PbSi3C4 [Pmm2], on the lattice of SnSi3C4 / r2SCAN+D3(BJ) / calculated smallest direct gap: 1.506 eV
LaYAl2O6 [I-42m], +3% biaxial strain in the (100) plane, other dimensions held / PBE0@PBE / calculated smallest direct gap: 5.967 eV
titanium tetrachloride [#15] / hybrid DFT (HSE06) / calculated smallest direct gap: 3.750 eV
tausonite (strontium titanate), -1% uniaxial strain along [001] / GW (G0W0@PBEsol) / calculated smallest direct gap: 3.632 eV; vs experiment: unstrained SrTiO3 (perovskite, Pm-3m): smallest direct gap = 3.75 eV (ellipsometry)
Sn2SSe3 [P3m1] / HSE06@PBE / calculated smallest direct gap: 1.535 eV
magnesium germanium nitride [#156], +0.8% uniaxial strain along [0001] / hybrid DFT (HSE06) / calculated smallest direct gap: 1.200 eV; vs experiment: MgGeN2 (Pna21): band gap = 4.28 eV (film, optical transmittance)
Sc₂GeSiO₇ [#8], -1.6% biaxial strain in the (001) plane / DFT (PBEsol) / calculated smallest direct gap: 4.734 eV
Li₂HfMoO₆ [#146] / HSE06@PBE / calculated smallest direct gap: 4.388 eV
R8 silicon [#148] / GFN1-xTB (tight binding) (remark: doubtful: the gap is so narrow that the bands may be crossed or inverted) / calculated smallest direct gap: 0.586 eV; vs experiment: Si (Fd-3m): smallest direct gap = 3.37 eV (0 K, at Gamma point)
Pb₃SnTi₂O₉ [#123] / DFT (PBEsol) / calculated smallest direct gap: 1.731 eV
fluorite-type magnesium fluoride / GW (G0W0@PBE) / calculated smallest direct gap: 10.82 eV; vs experiment: MgF2 (P42/mnm): band gap = 12.2 eV
InGaN2 [P3m1], +1.5% biaxial strain in the (0001) plane / HSE06@PBE / calculated smallest direct gap: 1.446 eV; vs experiment: In0.5Ga0.5N (alloy, wurtzite, P63mc): band gap = 1.75 eV (film, 295 K, optical absorption)
Ge₃Si₃N₈ [#44], +3% biaxial strain in the (001) plane / PBE0@PBE / calculated smallest direct gap: 3.785 eV
β-silicon nitride / WC / calculated smallest direct gap: 4.420 eV; vs experiment: Si3N4 (γ, spinel, Fd-3m): band gap = 5.05 eV (direct)
ZrWO₅ [#6], -1% biaxial strain in the (001) plane / GLLB-SC / calculated smallest direct gap: 2.492 eV
Mg₄PbSiO₈ [#216], +1% biaxial strain in the (111) plane / DFT (PBE) / calculated smallest direct gap: 2.018 eV
PZT 50/50 [#99], -2% biaxial strain in the (001) plane / AM05 / calculated smallest direct gap: 2.411 eV
ZnTe [F-43m], -1% biaxial strain in the (110) plane / GW (G0W0@PBE) / calculated smallest direct gap: 1.979 eV; vs experiment: unstrained ZnTe (F-43m): band gap = 2.26 eV
rutile titanium dioxide [#136], -1.5% biaxial strain in the (001) plane / HSEsol / calculated smallest direct gap: 3.378 eV; vs experiment: unstrained TiO2 (rutile, P42/mnm): smallest direct gap = 3.2 eV
Ca₃PAs [#25] / hybrid DFT (HSE06) / calculated smallest direct gap: 2.167 eV
In₃GaAs₄ [#160], +1.6% biaxial strain in the (0001) plane / hybrid DFT (HSE06) / calculated smallest direct gap: 0.315 eV; vs experiment: unstrained In0.75Ga0.25As (alloy, F-43m): band gap = 0.57 eV (12 K, band-to-band photoluminescence peak)
LiBiPb₂O₆ [#146], -1% biaxial strain in the (0001) plane / HSE06@PBE / calculated smallest direct gap: 2.109 eV
Sc₄InN₅ [#87], +2% biaxial strain in the (001) plane, other dimensions held / hybrid DFT (HSE06) / calculated smallest direct gap: 2.592 eV
In₂GaAlN₄ [#8], +2.4% biaxial strain in the (001) plane / DFT (PBEsol) / calculated smallest direct gap: 0.623 eV